First-principles data

rhombohedral intermetallic W6Fe7 (R-3m) was studied in r²SCAN, from the optical spectrum, where its free-carrier plasma energy equals 1.97 eV. Within DFT-r2SCAN, monoclinic Mg2HgTe3 (magnesium mercury telluride) (Cc) is found to have a high-frequency dielectric constant of 6.61, a lowest zone-centre optical mode frequency of 25 cm-1 and a highest Γ-point phonon frequency including LO–TO splitting of 275 cm-1. V5B6 (Cmmm) was studied in DFT-r2SCAN, where its net magnetic moment μ equals 0.00 Bohr magnetons per atom. rhombohedral Sc3AlO6 (scandium aluminum oxide) (R-3) (temperature: 300, grain: 20, mass of: Al, mass: 69.7) was studied in Boltzmann equation in r²SCAN, with Al's mass set to 69.7, where its direction-averaged κL (20 nm grains, 300 K, r²SCAN phonon BTE, one element's mass changed) equals 5.01 W/m·K. trigonal intermetallic La6TcCo (P-31m) was studied in r²SCAN+rVV10, where its mean atomic volume equals 31.1 A^3/atom. monoclinic BiSb3S6 (P2_1/m) was studied in phonons at Γ and the response to a field (r²SCAN+rVV10), where its static dielectric constant used in AMSET equals 95.1 and its effective polar optical phonon energy equals 25 meV. Within DFT-r2SCAN, the (310) facet of Cr3Si-type Mo3Al is found to have a surface energy σ of 3.09 J m⁻². Na2Zn2O3 (P21/c) was studied in DFT-r2SCAN, where its E_form equals -1.58 eV per atom. moganite (silicon(IV) oxide) (C2/c) was studied in DFT-r2SCAN, where its high-frequency dielectric constant equals 2.38, its lowest zone-centre optical mode frequency equals 65 cm-1 and its highest Γ-point phonon frequency including LO–TO splitting equals 1253 cm-1. When SiO2 (amorphous) is measured, the electronic permittivity is 2.13 (293 K, square of refractive index). rhombohedral Hf4C3N (R-3m) was studied in Ziman's formula (on r²SCAN's electron-phonon coupling, with PBEsol's spin-orbit correction), where its phonon-limited TCR at 300 K (r2SCAN, including any SOC correction) equals 0.488 % per K. orthorhombic SrCa(CO3)2 (Pmc2_1) was studied in DFT-r2SCAN, where its mean atomic volume equals 12.3 A^3/atom. Experimentally, it has a volume of 12.24 Å³/atom (diffraction). Na2CuFeO4 (P2/m) was studied in DFT-HSE06, where its calculated direct band gap equals 1.87 eV, its calculated density equals 4.62 g/cc and its energy relative to competing phases equals 66 meV per atom. Within DFT-r2SCAN, La3B2N4 (Immm) is found to have a hyperbolic bandwidth of 0.08 eV, a chroma of 3, a L* value of 53, a CIELAB a* of -2, a CIE 1976 colour parameter b* of -2 and a lowest principal plasma energy of 1.83 eV. Within HSE06, with r²SCAN's spin-orbit correction, triclinic Bi2AlSe2BrCl4 (P-1) is found to have a calculated band gap energy Eg of the photodiode material of 1.15 eV. orthorhombic Mg4TeSe2S (Pmn2_1) was studied in r²SCANh, where its calculated direct band gap equals 3.89 eV, its calculated SOC-corrected band gap equals 3.73 eV, its calculated density equals 3.20 g/cc and its energy relative to competing phases equals 19 meV per atom. monoclinic (C5H5NBr)(BF4) (C2/c) was studied in strained cells' levels (r²SCAN, without spin-orbit coupling), where its conduction-band deformation potential equals 0.8 eV. Within Boltzmann equation in the hybrid HSE06, rhombohedral YInTe2 (yttrium indium telluride) (R-3m) is found to have a relative weight of the Wigner coherence term in κ_lat at 300 K (BTE with the HSE06 hybrid functional) of 8.84 %, a κL,max/κL,min at 300 K (HSE06, BTE) of 1.44, a lowest principal lattice thermal conductivity (LTC) at 300 K from an HSE06 phonon BTE calculation of 0.79 W/m·K, a mean relative phonon linewidth at 300 K (BTE, HSE06) of 4.26 % and a Tr(κph)/3 at 300 K at the HSE06 level of 1 W/m·K. Sr3Fe2O7 (I4/mmm) was studied in DFT-r2SCAN, where its energy width ΔE of the transparent range above the lowest plasmon resonance equals 0.00 eV, its hyperbolic bandwidth equals 0.41 eV, its chroma equals 9, its L* value equals 63, its CIELAB a* equals -6 and its CIE 1976 colour parameter b* equals -6. Within Ziman's formula (on r²SCAN's electron-phonon coupling, with PBEsol's spin-orbit correction), hcp Hf (P63/mmc) is found to have a phonon-limited TCR at 300 K (r2SCAN, including any SOC correction) of 0.346 % per K. Within DFT-r2SCAN, monoclinic intermetallic Sr4RhPd (C2/c) is found to have a spin polarization P of the electric current (P < 0 for minority spin) of 0.00 %, a minimum plasma frequency over all directions of 1.78 eV, an ωp (maximum over directions) of 3.06 eV, a ρλ figure of merit of 38.7 10⁻¹⁶ Ω m², a resistivity–mean free path product along the most favorable axis of 23.6 10⁻¹⁶ Ω m² and a ρλ along the worst axis of 63.5 10⁻¹⁶ Ω m². Within HSE06+D3, PbS (Pnma) is found to have an E_form of -0.59 eV per atom. In experiments on PbS (cubic, Fm-3m), the formation enthalpy is -98.3 kJ/mol (298 K). monoclinic potassium strontium sulfate (C2) was studied in DFT-r2SCAN (remark: without LO-TO splitting), where its top zone-centre optical mode equals 1157 cm-1. Within DD-r²SCANH with spin-orbit coupling, defect chalcopyrite cadmium gallium telluride (I-4) is found to have a DD-r2SCANH minimum direct gap minus fundamental gap of 0.00 eV. Within DFT-HSE06, double perovskite Sm2CoMnO6 is found to have a mean free path above which phonons carry half of the heat at 300 K (Boltzmann transport, HSE06) of 59.8 nm and a relative contribution of four-phonon processes to the scattering of heat-carrying modes at 300 K, from the Boltzmann transport equation with HSE06 of 5.6 %.